{"formula": "trigonal Cs3Sb2Br9", "sg": "P-3m1, trigonal", "xc": "DFT (LDA)", "lattice constant a [angstrom]": 7.618, "cell length c [angstrom]": 9.456, "measured": "a = 7.902, c = 9.712 Å (layered vacancy-ordered perovskite, 300 K, powder XRD)"}
{"formula": "Bi3O4Cl", "sg": "C2/c", "xc": "vdW-DF2", "lattice constant a [angstrom]": 20.137, "lattice parameter b [angstrom]": 5.886, "cell length c [angstrom]": 5.903, "∠(a, c) [degrees]": 107.31}
{"formula": "clinopyroxene CaMgSi2O6", "xc": "DFT-PBEsol", "lattice constant a [angstrom]": 9.772, "lattice parameter b [angstrom]": 8.898, "cell length c [angstrom]": 5.266, "∠(a, c) [degrees]": 106.07, "measured": "a = 9.752, b = 8.926, c = 5.248 Å (powder XRD, on the paper's own axes)"}
{"formula": "trippkeite (CuAs2O4)", "xc": "revPBE", "remark": "it relaxed far from the starting structure", "lattice constant a [angstrom]": 10.823, "cell length c [angstrom]": 5.701, "measured": "a = 8.59, c = 5.56 Å (diffraction)"}
{"formula": "trigonal CsTa3O6(SeO3)2", "sg": "P-3m1, trigonal", "xc": "DFT-PBEsol", "lattice constant a [angstrom]": 5.544, "cell length c [angstrom]": 10.671, "measured": "a = 5.515, c = 10.571 Å (293 K, diffraction)"}
{"formula": "monoclinic K3SmAs2S8", "sg": "C2/c, monoclinic", "xc": "MS2", "lattice constant a [angstrom]": 10.452, "lattice parameter b [angstrom]": 19.103, "cell length c [angstrom]": 8.935, "∠(a, c) [degrees]": 117.31}
{"formula": "IrGe", "sg": "Pnma", "xc": "DFT-PBEsol", "lattice constant a [angstrom]": 5.545, "lattice parameter b [angstrom]": 3.571, "cell length c [angstrom]": 6.240, "measured": "a = 5.605, b = 3.484, c = 6.296 Å (orthorhombic MnP-type, Pnma setting, single crystal X-ray diffraction, on the paper's own axes)"}
{"formula": "gallium antimonide (GaSb)", "xc": "LAK", "lattice constant a [angstrom]": 6.268, "measured": "a = 6.1 Å (zincblende, 298 K)"}
{"formula": "antifluorite Rb2O", "xc": "revTPSS", "lattice constant a [angstrom]": 6.786, "measured": "a = 6.74 Å (fluorite, X-ray diffraction)"}
{"formula": "Magnéli phase V5O9", "xc": "DFT-r2SCAN", "lattice constant a [angstrom]": 5.484, "lattice parameter b [angstrom]": 6.984, "cell length c [angstrom]": 8.365, "interaxial angle alpha [degrees]": 69.44, "∠(a, c) [degrees]": 74.99, "interaxial angle gamma [degrees]": 70.58, "measured": "a = 5.47 Å (four-circle X-ray diffraction, on the paper's own axes)"}
{"formula": "mixed-valence perovskite CsAuBr3", "xc": "BLYP", "lattice constant a [angstrom]": 8.262, "cell length c [angstrom]": 12.267, "measured": "a = 7.759, c = 11.308 Å (tetragonal distorted perovskite, powder X-ray diffraction)"}
{"formula": "AlB2-type VB2", "xc": "HSE06+D3", "lattice constant a [angstrom]": 2.945, "cell length c [angstrom]": 2.936, "measured": "a = 3.006, c = 3.056 Å"}
{"formula": "Cs2AgInCl6 double perovskite", "sg": "Fm-3m, cubic", "xc": "PBE+D3", "lattice constant a [angstrom]": 10.513, "measured": "a = 10.47 Å (cubic double perovskite (elpasolite), 300 K, powder XRD)"}
{"formula": "B2 RhAl", "xc": "OFR2", "lattice constant a [angstrom]": 2.973, "measured": "a = 2.986 Å (CsCl type)"}
{"formula": "α-quartz-type GaAsO4", "xc": "HSEsol", "lattice constant a [angstrom]": 5.012, "cell length c [angstrom]": 11.381, "measured": "a = 4.986, c = 11.375 Å (α-quartz structure, 173 K, diffraction)"}
{"formula": "orthorhombic nickel silicide (Ni2Si)", "sg": "Pnma, orthorhombic", "xc": "vdW-DF3-opt2", "lattice constant a [angstrom]": 4.998, "lattice parameter b [angstrom]": 3.716, "cell length c [angstrom]": 7.029, "measured": "a = 7.061, b = 4.992, c = 3.741 Å (orthorhombic Co2Si-type, 300 K, Pbnm setting, powder x-ray diffraction, on the paper's own axes)"}